rhombohedral sodium neptunium tantalum nitride (Na$_{4}$NpTa$_{3}$N$_{8}$) (R$\bar{3}$m, No. 166) was studied in DFT (r2SCAN), where its Np 6d PDOS per atom integrated over occupied states equals 1.8, its DOS-weighted average of E − E$_{F}$ over occupied Np 6d states equals -4.85 eV, its Np 5f PDOS per atom integrated over occupied states equals 3.8, its DOS-weighted average of E − E$_{F}$ over occupied Np 5f states equals -2.08 eV, its Ta 5d PDOS per atom integrated over occupied states equals 2.6 and its DOS-weighted average of E − E$_{F}$ over occupied Ta 5d states equals -4.73 eV. Within DFT (r2SCAN), tetragonal LaSc$_{2}$Ag$_{2}$ intermetallic (P4/mbm, No. 127) is found to have a La atomic magnetic moment μ(La) of 0.34 μB and a Sc atomic magnetic moment μ(Sc) of 0.14 μB. tetragonal LaTl$_{2}$Sn intermetallic (P4/mmm, No. 123) was studied in DFT (r2SCAN), where its principal EFG component V$_{zz}$ at the La site equals 3.54 ×10²¹ V/m², its EFG asymmetry parameter η at the La site equals 0.00, its La quadrupolar coupling magnitude equals 17.6 MHz, its frequency of the uppermost La NQR line equals 3.78 MHz, its principal EFG component V$_{zz}$ at the Tl site equals 21.0 ×10²¹ V/m² and its EFG asymmetry parameter η at the Tl site equals 0.18. trigonal AsP (P$\bar{3}$m1, No. 164) was studied in r²SCAN+rVV10, where its theoretical band gap equals 0.0 eV. When AsP (alloy, Cmce) is measured, the band gap is 0.23 eV (FTIR absorption).